Calculated properties

At the DFT (LDA) level, PbN₃Br (P2₁/m) (remark: doubtful) shows an electron effective mass m* of 1.07 mₑ.
According to DFT-HSE06, Hf₂Co₃NiSi₄ (hafnium cobalt nickel silicide) (C222) has a volume of 13.1 Å³ per atom.
At the rVV10 level, C₁₂H₁₂O₄ (C2/m) (at 1.5 GPa) shows a volume of 7.9 Å³ per atom. In the lab, C12H12O4 (C2/m) at ambient pressure shows a volume of 9.20 Å³/atom (293 K, diffraction).
At the OFR2 level, Sc2W2BC2 (P1) shows a mean density of states in a window of roughly ±0.4 eV centred on EF of 0.427 states/eV per atom.
At the DFT-PBEsol level, Pr₂Fe₂O₃Se₂ (I4/mmm) (-3% biaxial strain in the (001) plane) shows a spin polarization around the Fermi energy of 68.20 %, a largest atomic spin magnetic moment of 2.445 μ_B and a mean biaxial stress (tension positive) of -5.522 GPa.
At the GAM level, ordered Hf₂In₀.₅Al₀.₅ (Cmmm) shows an enthalpy of formation of -0.18 eV/atom.
According to PET-OMat-S (machine-learned potential), Ca₂PdPtAu₂Al₄ (Amm2) has an enthalpy of formation of -0.78 eV/atom.
According to DFT (LDA), rutile germanium oxide has an enthalpy of formation of -1.94 eV/atom. In the lab, it shows a formation enthalpy of -580.1 kJ/mol (298.15 K).